Computed values

Within PET-MAD-S 1.6 (machine-learned potential), the (11-20) surface of LiBaInCl6 (P312) (6.6 Å film) is found to have a surface energy of 0.2 J/m².
Within HSE06, the (100) face of KMnCl₃ (potassium manganese chloride) (P4/mbm) (film 10.3 angstroms in thickness) (remark: not the ground state) is found to have a mean distance to the nearest neighbour of 2.604 Å, a distance between the film's outermost nuclei of 9.817 Å and a shortest distance between two atoms of 2.339 Å.
The (100) surface of Sn2HgBi2 (P4/mbm) (4.3 Å film) was studied in HSE06 (remark: doubtful: it includes the strain energy of another functional's geometry), where its surface energy equals 0.2 J/m².
Within r2SCAN+rVV10, a neutral Pd antisite on the Au site (site 1 of 2) in MnPd₁₂Au₃ (P4/mmm) (supercell of 32 atoms) is found to have a density of states within about 0.4 eV of the Fermi level of 1.080 states/eV per atom and a largest spin moment on one atom of 4.268 μB.
Within PBEsol, a neutral C vacancy in MgCo₆GaC₂ (Fm-3m) (supercell of 40 atoms) is found to have a density of states within about 0.4 eV of the Fermi level of 0.970 states/eV per atom, a spin polarisation near the Fermi level of -24.70 %, a net spin moment of the cell of 7.651 μB and a largest spin moment on one atom of 0.419 μB.
Within MACE-MPA-0 (machine-learned potential), CaCuAl (I4/mmm) is found to have a bulk modulus of 48 GPa.
a (001)-oriented Ca₂Pd₆Ga surface (C2/m) (film 17.6 angstroms in thickness) was studied in r2SCAN+D3(BJ)-ATM, where its work function equals 4.8 eV.
An isolated sheet of WSSe (Pnma) (3L) was studied in rev-vdW-DF2, where its hole mass (harmonic mean over directions) equals 0.861 m_e.
monoclinic FeNbO4 (P2/c) was studied in r²SCAN, where its lattice constant a equals 4.659 Å, its lattice constant b equals 5.630 Å and its lattice constant c equals 4.980 Å. In the lab, it shows a = 4.649, b = 5.616, c = 4.996 Å (295 K, powder X-ray diffraction, on the paper's own axes).
Within r²SCAN, a Ga-on-vanadium substitution in LuVO₄ (lutetium orthovanadate) (C2/c) (sublattice concentration 1/4) is found to have a net spin moment of the cell of 2 μB and a largest spin moment on one atom of 0.642 μB.
Within HSEsol, an isolated sheet of HfSHBr (remark: doubtful) is found to have an ionization potential of 7.2 eV.
Within GAM, NiAg₂Zn₅ (I4/mmm) is found to have a density of states within about 0.2 eV of the Fermi level of 0.286 states/eV per atom.